{"compound": "O4 Pu1 Rb1", "space_group": "Pmmm", "method": "r2SCAN meta-GGA", "largest atomic moment [μB]": 1.08, "magnetisation [T]": 0.00, "size of the spin polarisation at Fermi level [%]": 38}
{"compound": "Cr1 F6 Ni1", "space_group": "R-3", "method": "r²SCAN+U", "largest atomic moment [μB]": 1.77, "magnetisation [T]": 0.00, "lead of parallel spins over the best other order [meV per magnetic atom]": -14}
{"compound": "sodium manganate (Na2MnO4)", "space_group": "Cmcm", "method": "r²SCAN+U+rVV10", "remark": "the magnetic order is undecided", "largest atomic moment [μB]": 0.84, "magnetisation [T]": 0.13, "lead of parallel spins over the best other order [meV per magnetic atom]": 0.0}
{"compound": "VFeCoSi", "space_group": "F-43m", "method": "r2SCAN meta-GGA", "largest atomic moment [μB]": 1.26, "magnetisation [T]": 0.52, "size of the spin polarisation at Fermi level [%]": 89, "lead of parallel spins over the best other order [meV per magnetic atom]": 64, "lab value": "VFeCoSi (alloy, Fm-3m): saturation moment per atom 0.525 μB (film, 10 K, saturation magnetisation)"}
{"compound": "Cu1 F4 Mn1", "space_group": "P2_1/c", "method": "r2SCAN meta-GGA", "largest atomic moment [μB]": 4.11, "magnetisation [T]": 0.68, "lead of parallel spins over the best other order [meV per magnetic atom]": 6}
{"compound": "Fe2 Hg1 Se4", "space_group": "Pc", "method": "r²SCAN+rVV10", "largest atomic moment [μB]": 3.43, "magnetisation [T]": 0.00, "lead of parallel spins over the best other order [meV per magnetic atom]": -484}
{"compound": "Ir1 Ni2 O6 Ti1", "space_group": "R3", "method": "r2SCAN meta-GGA", "largest atomic moment [μB]": 1.49, "magnetisation [T]": 0.35, "size of the spin polarisation at Fermi level [%]": 100, "lead of parallel spins over the best other order [meV per magnetic atom]": 34}
{"compound": "Co1 O4 Ra3", "space_group": "C2/c", "method": "r²SCAN+U", "remark": "the magnetic order is undecided", "largest atomic moment [μB]": 2.33, "magnetisation [T]": 0.21, "lead of parallel spins over the best other order [meV per magnetic atom]": -0.1}